Simulation summary

r2SCAN+rVV10 predicts that Sc7Pt2Te2 [Imm2] (remark: the magnetic order is undecided) has a maximum local moment m_max of 0.12 Bohr magnetons, a magnetisation μ0M of 0.03 T and a magnitude of the spin polarisation of the Fermi-level density of states of 7 %.
r2SCAN+rVV10 predicts that NaTl3S2 [Pmc21] has an average volume per atom of 26.7 Å^3/atom.
r2SCAN gives the (40-1) surface of BaLaTe4 [C2/m] a surface energy γ of 0.32 J m-2.
r2SCAN gives Sr4Nb2O9 [P63/m] an incompressibility of 94 GPa.
r2SCAN+rVV10 predicts that a neutral N-site vacancy in orthorhombic antiperovskite Ca3AsN has a net moment change per monovacancy (ΔM_vac) of 0.00 Bohr magnetons.
r2SCAN gives a neutral K-site vacancy in KAu2Cd3 [P6/mmm] (K-rich) a defect formation energy of 1.62 eV.
r2SCAN gives Rb2PaF7 [C2/c] an average volume per atom of 16.6 Å^3/atom. In experiments on Rb2PaF7 (C2/c), the volume is 16.35 Å³/atom (100 K, diffraction).
r2SCAN gives a (110)-oriented surface of L21 Ni2VAl (spin-unpolarized) a surface energy γ of 2.11 J m-2.